First-principles data

Calculations on an atomically thin sheet of rhombohedral Zn2PI in R3m (2 ML) with HSE06+D3(BJ) yield a theoretical smallest direct gap of 1.912 eV.
Calculations on the (100) surface of Rb2SnO2 in P212121 (11.8 Å film) with PBEsol+D3(BJ) yield a theoretical smallest direct gap of 1.921 eV.
Calculations on K2AlInTe4 in I-42m with PET-OMAD-S (machine-learned potential) yield a Hill-averaged shear modulus G_H of 12.32 GPa, an E_VRH of 30.41 GPa, a frequency of the highest optical mode at Γ in the computed cell of 293.1 1/cm, a KInTe2–KAlTe2 mixing energy (I4/mcm endmembers as reference) of 2.908 meV per atom, a Poisson's ratio from the Hill-averaged bulk and shear moduli of 0.235 and a speed of sound (longitudinal, polycrystalline) of 2.747 km s⁻¹.
With HSE06@PBE, we obtain for a neutral Si vacancy in In2Si2O7 in C2/m (33-atom cell) (remark: doubtful) a theoretical maximum gap around the Fermi energy of 1.978 eV.
Calculations on GeC in R-3m with PBE0 yield a theoretical smallest direct gap of 3.175 eV.
Calculations on orthorhombic lanthanum orthoantimonate(010) in Pbcn (12.9-Å-thick slab) with MACE-MPA-0+D3(BJ) (machine-learned potential) yield a surface energy γ of 1.3 J/m².
Calculations on zinc-blende InSb in F-43m with revPBE yield a volume of 38 A^3/atom. In experiments on it, the volume is 33.98 Å³/atom (diffraction).
Calculations on orthorhombic hafnium silicate in Cmmm with DFT-PBEsol yield a cell parameter a of 6.364 Å, a unit cell dimension b of 6.529 Å, a c of 2.957 Å, a ρ_calc of 7.314 g/cm³, an average nearest-neighbor distance of 1.855 Å and an average distance from Si to its 6 nearest neighbors of 1.847 Å. In the lab, HfSiO4 (tetragonal, I41/amd) shows a density of 7 g/cm³ (298 K).